Simulation summary

| Formula | Space group | System | Functional | Remark | V/N [Å³ per atom] | experimental value |
|---|---|---|---|---|---|---|
| Zr₂Sr₂P₃Cl₃ | Amm2 | - | PET-OMat-S (machine-learned potential) | - | 25.3 | - |
| GeC | P63/mmc | - | DFT (LDA) | - | 15.6 | - |
| rock salt NiO | - | -1.2% biaxial strain in the (001) plane | MACE-MPA-0 (machine-learned potential) | not the ground state | 9.4 | unstrained NiO (Fm-3m): volume 9.11 Å³/atom (diffraction) |
| NiCoGeSi | Pmc2₁ | -1.5% uniaxial strain along [100] | DFT (PBEsol) | - | 12.2 | - |
| CSi₃ | P3m1 | - | BLYP | - | 15.6 | - |
| Sr2ZrTiO6 | I4/m | -1.5% biaxial strain in the (110) plane | PET-OMat-S (machine-learned potential) | - | 12.9 | - |
| Co₉Ta₂Ti | P4/mmm | at 7.5 GPa | PET-OMat-S (machine-learned potential) | - | 11.4 | - |
| ordered W₀.₂₅Mo₀.₇₅ | P2/m | +2.4% uniaxial strain along [001] | SevenNet-l3i5 (machine-learned potential) | - | 16.1 | - |
| wurtzite MgO | P63mc | - | DFT (PBE) | - | 12.1 | MgO (Fm-3m): volume 9.34 Å³/atom (diffraction) |
| Al₄AuPd | R3̄m | at 2.5 GPa | DFT (PBE) | - | 17.6 | - |
| Ga4SbAs3 | P-43m | - | SCAN | - | 24.3 | - |
| InGaN2 | P3m1 | +1.5% biaxial strain in the (0001) plane | DFT (LDA) | - | 13.3 | - |
| triclinic V₂NiO₆ | - | - | PET-OMat-S (machine-learned potential) | - | 11.4 | volume 10.88 Å³/atom (diffraction) |
| CaHfAu10 | P6/mmm | - | PET-OMat-S (machine-learned potential) | - | 20.5 | - |
| InCsOS | Pmm2 | - | DFT (PBE) | - | 27.9 | - |
| SnSSe | P-3m1 | - | PBE+D3(BJ) | - | 23.0 | - |
| GeSi3O8 | P321 | - | DFT (PBEsol) | - | 16.3 | - |
| ordered Sc₀.₇₅In₀.₂₅N | R3̄m | - | DFT (PBEsol) | - | 11.5 | - |
| ordered Ta₀.₂₅Nb₀.₇₅SSe | P3m1 | - | PBE+D3(BJ) | - | 20.0 | - |
| ordered NiGe₀.₂₅Si₀.₇₅ | Pm | -2.4% biaxial strain in the (001) plane | PET-OMat-S (machine-learned potential) | - | 12.2 | - |
| GaIn₂AsSb₂ | Imm2 | - | PET-OMat-S (machine-learned potential) | - | 31.9 | - |
| ordered TaAs₀.₅P₀.₅ | Imm2 | -1.5% biaxial strain in the (001) plane | PET-MAD-S 1.6 (machine-learned potential) | - | 16.2 | - |
| CdI2-type HfSe₂ | - | -3% biaxial strain in the (0001) plane | PET-OMat-S+D3(BJ) (machine-learned potential) | - | 23.2 | - |
| NiPtSi₂ | P2₁ | - | DFT (PBEsol) | - | 13.4 | - |